First-principles data

Crystal; Symmetry; Case; Theory; Remark; Result; experimental value
C10H20MgO12; P-1; -; rVV10; -; lowest optical phonon at the zone centre (negative if imaginary) 52.59 cm⁻¹; -
Be8HfTi3; Fmmm; -; GGA-PBEsol; -; density of states within about 0.4 eV of the Fermi level 0.622 states/eV per atom; -
NiTiO3; R32; R32 atomic arrangement with 88% mixed pairs; r²SCAN; "not the ground state; doubtful"; hole mass (harmonic mean over directions) 4.181 m_e; -
Ca2FeMoO6; P4/mmm; at the lattice parameters of Sr2FeMoO6; vdW-DF; -; net moment 0.34 μB/atom; unstrained Ca2FeMoO6 (B-site ordered monoclinic double perovskite, P21/c): saturation moment per atom 0.36 μB (ceramic, 5 K, SQUID magnetometry)